First-principles data

HSE06 predicts that OTe₃Zn₄ (P-43m, No. 215) (+3% biaxial strain in the (001) plane, other dimensions held) (remark: without LO-TO splitting) has a top zone-centre optical mode of 300 cm^-1.

PET-OMAD-S (machine-learned potential) gives Na₃P₂SbSr₃ (P-62m, No. 189) (remark: without LO-TO splitting) a top zone-centre optical mode of 218 cm^-1.

HSE06 predicts that Al₄FePd₃ (P4/mmm, No. 123) (remark: without LO-TO splitting) has a top zone-centre optical mode of 423 cm^-1.

HSE06 predicts that AsNbZr (I4/mmm, No. 139) (on the lattice of ZrNbSb) (remark: without LO-TO splitting) has a top zone-centre optical mode of 228 cm^-1.

r2SCAN gives GeH₆K₂O₆ (R-3, No. 148) (remark: without LO-TO splitting) a top zone-centre optical mode of 3599 cm^-1.

PBEsol gives LaSO (Cmce) (remark: without LO-TO splitting) a top zone-centre optical mode of 502 cm^-1. In experiments on it, the highest zone-centre phonon is 498 cm⁻¹ (powder, Raman).

r2SCAN gives CuScCl4 (I-4) (remark: without LO-TO splitting) a top zone-centre optical mode of 369 cm^-1.

PBEsol predicts that AuCuPbSe₄Zn (I-4, No. 82) (on the lattice of CuAuZnGeSe4) (remark: without LO-TO splitting) has a top zone-centre optical mode of 253 cm^-1.

Stillinger-Weber (force field) predicts that CdHgTe₃Zn (Imm2, No. 44) (remark: without LO-TO splitting) has a top zone-centre optical mode of 258 cm^-1.

PBEsol gives BCa₃O₃Sb (P6₃/mmc, No. 194) (remark: without LO-TO splitting) a top zone-centre optical mode of 1263 cm^-1.

r2SCAN gives AuCa₂Sb (Fm-3m, No. 225) (remark: without LO-TO splitting) a top zone-centre optical mode of 179 cm^-1.

r2SCAN gives AlS₄W (Cmmm, No. 65) (remark: without LO-TO splitting) a top zone-centre optical mode of 442 cm^-1.

PBEsol gives Hf5TiS6 (P-62m) (+2% biaxial strain in the (0001) plane) (remark: without LO-TO splitting) a top zone-centre optical mode of 357 cm^-1.

r2SCAN gives AlB₂Mn₂ MAB phase (-2% uniaxial strain along [100]) (remark: without LO-TO splitting) a top zone-centre optical mode of 939 cm^-1.

HSE06 gives Al₃BNP₃ (Cm, No. 8) (at 4 GPa) (remark: without LO-TO splitting) a top zone-centre optical mode of 750 cm^-1.

r2SCAN predicts that LiBiH6 (P312) (remark: without LO-TO splitting) has a top zone-centre optical mode of 1556 cm^-1.